According to PET-OMat-S (machine-learned potential), scheelite thulium vanadate (remark: without LO-TO splitting) has a highest phonon wavenumber at q = 0 (without LO–TO splitting) of 805 cm^-1. In the lab, TmVO4 (I41/amd) shows a highest zone-centre phonon of 898 cm⁻¹ (77 K, Raman scattering).
At the GGA-PBEsol level, a neutral H interstitial in HfGeO4 [I41/amd] (36-atom cell) shows a net spin magnetic moment per cell of 1 μB and a highest spin moment of any atom of 0.153 μB.
At the GGA-PBEsol level, the (100) surface of SrLa₂S₂F₄ [I4/mmm, No. 139] (6.0 Å film) shows a γ_surf of 0.9 J m-2.
According to GGA-PBEsol, MgPd₂Cu [P4/mmm, No. 123] has a mean density of states in a window of roughly ±0.4 eV centred on E_F of 0.282 states/eV per atom.
At the r²SCAN level, LaIrPdGa2 [P4/nmm] shows a cell parameter a of 4.333 Å, a c of 10.26 Å, a theoretical density of 9.945 g/cm3, a mean nearest-neighbour (NN) spacing of 2.662 Å and a minimum interatomic distance of 2.477 Å.
At the SevenNet-0 (machine-learned potential) level, neutral He in an interstitial position in LiBa₃Nb₂O₉ [P3̄m1, No. 164] (30-atom cell, from the pure elements) (remark: doubtful: the cells may differ in a second way, such as a distortion that only some of them made, so their differences needn't come from the stated change) shows a formation enthalpy of 0.1 eV.
At the r2SCAN+SOC level, Mg3Y3PtPd2 [P-62m] shows a theoretical bandgap of 0.0 eV.
At the HSE level, the (10-11) surface of Pd2AuSn4 [R-3m] (11.2 Å film) (remark: doubtful: it includes the strain energy of another functional's geometry) shows a γ_surf of 0.6 J m-2.
At the r²SCAN level, the (112̄0) surface of ZrNb₃CN₃ [P3m1, No. 156] (4.6 Å film) shows a mean nearest-neighbour (NN) spacing of 2.035 Å, a film thickness (nucleus to nucleus) of 3.029 Å and a minimum interatomic distance of 1.937 Å.
According to DD-r2SCANH, Cs substituting for Rb (site 2 of 2) in Rb2PdF2Cl2 [Pmm2] (1 in 8) (remark: doubtful) has a theoretical widest DOS gap near the Fermi level E_F of 6.058 eV.
According to LDA, the (001) surface of RbBeF3 [P212121] (6.3 Å film) has a conduction band minimum below the vacuum level of 1.1 eV.
According to LDA, Cu substituting for Ge (site 2 of 2) in Ge3N4 [P31c] (1 in 12) (remark: doubtful: the moment doesn't fit the electron count, so bands are partly filled on this k-mesh) has a net spin magnetic moment per cell of 2.556 μB and a highest spin moment of any atom of 0.621 μB.